First-principles data

YTh3P8 in Pm
functional: DFT-PBEsol
ΔH_f: -1.09 eV per atom

GeSc2Se2Te2 in Imm2, (100) surface plane, 8.4 Å thick film
functional: revTPSS
ionization potential: 4.46 eV

La3YO6 in P3m1, neutral Va_La (site 1 of 3), 40-atom supercell, elemental reference states
functional: vdW-DF2
remark: doubtful: it includes the strain energy of another functional's geometry
energy of formation: 12.57 eV

MnBiSbTe4 in R3m, nanosheet, layer count 1
functional: DFT (LDA)
ΔH_f: -0.06 eV per atom

MgCdSe2O8 in C2/m
functional: rSCAN
remark: doubtful: it includes the strain energy of another functional's geometry
excess enthalpy over a mechanical mixture of Cmcm MgSeO4 and Cmcm CdSeO4: -5.066 meV/atom

InGaZnO4 (indium gallium zinc oxide) in R3m, Sb_Zn, substitution level 1/4
functional: DFT-PBEsol
remark: doubtful
substitutional energy: 2.80 eV

MgZnSe2 in R3m, (11-20) surface, 4.0 Å film
functional: DFT-r2SCAN
computed minimum direct band gap: 3.320 eV

GeSi7 in Pm, As substituting for Ge, 1 in 4
functional: mBJ
computed largest gap near E_F: 0.896 eV
computed HOMO-LUMO gap: 0.000 eV

anti-CdI2-type dititanium monoxide in P-3m1, (10-10) surface plane, 5.2 Å thick film
functional: DFT-PBE
mean nearest-neighbour distance: 2.026 Å
height difference between the highest and lowest nuclei in the film: 3.732 Å
closest atom–atom distance: 1.980 Å

Cu3Se2 in Cm, Zn_Cu (7-fold site), substitution level 1/18
functional: LAK
remark: doubtful: it includes the strain energy of another functional's geometry
substitutional energy: -0.73 eV

CsPbICl2 in P4/mmm
functional: DFT-HSE06
remark: doubtful: it includes the strain energy of another functional's geometry
excess enthalpy over a mechanical mixture of Pm-3m CsPbCl3 and Pm-3m CsPbI3: 9.303 meV/atom

W4Mo3 in I4/mmm, (101) surface plane, 9.3 Å thick film
functional: DFT-r2SCAN
mean nearest-neighbour distance: 2.622 Å
height difference between the highest and lowest nuclei in the film: 8.476 Å
closest atom–atom distance: 2.553 Å

GeSc2Te4 in I-4m2, (100) surface, 11.7 Å film
functional: DFT-PBEsol
ionization potential: 4.84 eV

WPb2 in P6_222, (0001) surface plane, 12.7 Å thick film
functional: DFT (LDA)
remark: doubtful: it includes the strain energy of another functional's geometry
E_surf: 0.77 J/m^2

Pb3Sn2Se5 in C2/m
functional: PET-OMat-S (machine-learned potential)
V/N: 29.1 Å^3/atom

tetragonal thallium monoselenide in I4/mcm
functional: DFT-r2SCAN
V/N: 29.4 Å^3/atom
experiment: volume = 28.02 Å³/atom (diffraction)